Simulation summary

[HSE06] tin diselenide, 2D sheet, on the lattice of WSe2 (remark: doubtful: this k-mesh is coarse for a metal): workfunction = 4.16 eV
[optB86b-vdW] rhombohedral lanthanum ferrite (space group R-3c, #167), no spin: average volume per atom = 11.1 Å³ per atom; vs experiment: LaFeO3 (Pnma): volume 12.10 Å³/atom (50 K, diffraction)
[r2SCAN] hexagonal CrPb (space group P63/mmc, #194), on the lattice of CrSb: DOS within ~0.2 eV of E_F = 0.762 states/eV per atom, avg. Fermi velocity v_F = 4.621 10⁵ m/s, spin polarisation in the vicinity of the Fermi level = -29.35 %, maximum atom-resolved spin moment = 3.355 Bohr magnetons
[LDA] rhombohedral VMn3O8 (space group R-3m, #166), +1.5% uniaxial strain along [11-20] (remark: doubtful: the average over energy may be far from the value at the Fermi level itself, and can even change the other way): spin polarisation in the vicinity of the Fermi level = 8.94 %
[LDA] trigonal Sn3Pb2Si (space group P3m1, #156), on the lattice of Sn3Ge2Si: DOS within ~0.2 eV of E_F = 0.071 states/eV per atom
[rev-vdW-DF2] h-BN (space group P63/mmc), +3% uniaxial strain along [11-20], other dimensions held: lowest optical phonon frequency at Γ (imaginary shown as negative) = 36.09 cm-1
[vdW-DF2] 3R-MoSSe, +2% uniaxial strain along [11-20]: strain energy = 3.669 meV per atom, uniaxial stress (tension positive) = 2.496 GPa
[PBE] rhombohedral perovskite cesium germanium trichloride, -1.5% biaxial strain in the (0001) plane: a-axis length = 7.624 Å, lattice parameter c = 9.894 Å, D_calc = 3.120 g/cm³, ⟨d_NN⟩ = 2.692 Å, shortest bond length from Cs to its first coordination sphere = 3.823 Å, longest Cs–X distance (X = first-shell neighbor) = 4.092 Å; vs experiment: unstrained CsGeCl3 (hexagonal): density 3.15 g/cm³ (298 K)